Calculated properties

According to vdW-DF-cx, V₄KO₁₀ (Cmcm, No. 63) has a lattice constant a of 3.669 Å, a lattice constant b of 11.372 Å and a lattice constant c of 18.886 Å. In experiments on V4KO10 (Cmcm), a = 3.678, b = 11.612, c = 18.633 Å (diffraction, on the paper's own axes).

According to PBE0, BaTe₄O₉ (C2/c, No. 15) has a lattice constant a of 19.977 Å, a lattice constant b of 4.568 Å, a lattice constant c of 23.238 Å and a cell angle β of 112.93 degrees.

According to HSE06+D3, beta-NaFeO2-type GaLiSe₂ has a lattice constant a of 6.766 Å, a lattice constant b of 8.085 Å and a lattice constant c of 6.478 Å. Experimentally, it has a = 6.832, b = 8.237, c = 6.535 Å (diffraction, on the paper's own axes).

According to LDA, α-USi₂ has a lattice constant a of 3.837 Å and a lattice constant c of 13.936 Å. As measured, it has a = 3.98 Å (X-ray diffraction).